Computed values

RbAgI2 (I-4m2); DFT (r2SCAN); calculated widest gap near the Fermi level 2.758 eV; calculated gap between filled and empty levels 2.758 eV
SrCaAl4O8 (Imm2), V_O^0 center (site 3 of 3), 42-atom simulation cell; r²SCAN0; calculated widest gap near the Fermi level 4.980 eV; calculated gap between filled and empty levels 4.980 eV
CuI (P-3m1), S substituting for I, 1 in 18; B3LYP (remark: doubtful: the k-mesh, or the interpolation on it, may be too coarse); calculated widest gap near the Fermi level 2.297 eV [expt.: undoped CuI (F-43m): band gap 2.95 eV]
alpha-gadolinium sesquisulfide, As_S center (site 3 of 3), sublattice concentration 1/24; r²SCANh; calculated widest gap near the Fermi level 0.853 eV; calculated gap between filled and empty levels 0.853 eV; net spin moment of the cell 113 μB; largest spin moment on one atom 7.072 μB [expt.: undoped Gd2S3 (phase not stated): band gap 2.55 eV]
Na2AgTlF6 (R3), neutral Tl-on-Na antisite (site 2 of 2), 30-atom cell; hybrid DFT (HSE06) (remark: doubtful); calculated widest gap near the Fermi level 3.152 eV
InGaAl2Sb4 (Amm2), Ge_Ga center (site 2 of 2), sublattice concentration 1/4; hybrid DFT (HSE06); calculated widest gap near the Fermi level 0.464 eV; calculated gap between filled and empty levels 0.000 eV
Rb2TeCl6 (rubidium hexachlorotellurate) (I4/m); DD-RSH-CAM; calculated widest gap near the Fermi level 4.577 eV; calculated gap between filled and empty levels 4.577 eV [expt.: Rb2TeCl6 (Fm-3m): optical gap 2.38 eV (300 K, diffuse reflectance)]
TiSnPtS6 (Cm), V_S^0 center (next to 2 Pt and 1 Ti), 27-atom simulation cell; HISS; calculated widest gap near the Fermi level 0.958 eV; calculated gap between filled and empty levels 0.958 eV
In3Ga3P4As2 (P1), Sn_As center (site 1 of 2), sublattice concentration 1/6; mBJ; calculated widest gap near the Fermi level 0.326 eV; calculated gap between filled and empty levels 0.000 eV
In3Ga2AlN6 (R3), Si_Ga center (site 1 of 2), sublattice concentration 1/4; DFT-PBEsol; calculated widest gap near the Fermi level 0.392 eV; calculated gap between filled and empty levels 0.000 eV
Cu2ZrS3, Se_S center (next to 2 Cu and 2 Zr) in a sheet, sublattice concentration 1/18; DFT (LDA); calculated widest gap near the Fermi level 0.594 eV; calculated gap between filled and empty levels 0.594 eV
Ruddlesden–Popper Sr3Ti2O7 (I4/mmm), Ag_Ti center, x_Ag = 10%; hybrid DFT (HSE06) (remark: doubtful); calculated widest gap near the Fermi level 1.785 eV; net spin moment of the cell 1 μB [expt.: undoped Sr3Ti2O7 (layered perovskite, I4/mmm): band gap 3.2 eV]
In2Al4AsSb5 (P1), V_Al^0 center (site 4 of 4), 24-atom simulation cell; hybrid DFT (HSE06); calculated widest gap near the Fermi level 0.461 eV; calculated gap between filled and empty levels 0.000 eV
YLF (lithium yttrium fluoride), Y_Li^0 center, 24-atom simulation cell; hybrid DFT (HSE06); calculated widest gap near the Fermi level 7.027 eV; calculated gap between filled and empty levels 2.239 eV [expt.: undoped LiYF4 (scheelite, I41/a): band gap 10.3 eV (single crystal)]
HgIn2PbCl4 (C2/m), Cd_In center, sublattice concentration 1/6; DFT (LDA); calculated widest gap near the Fermi level 0.716 eV; calculated gap between filled and empty levels 0.000 eV
Ga7AlAs8 (P3m1); TASK; calculated widest gap near the Fermi level 1.590 eV; calculated gap between filled and empty levels 1.590 eV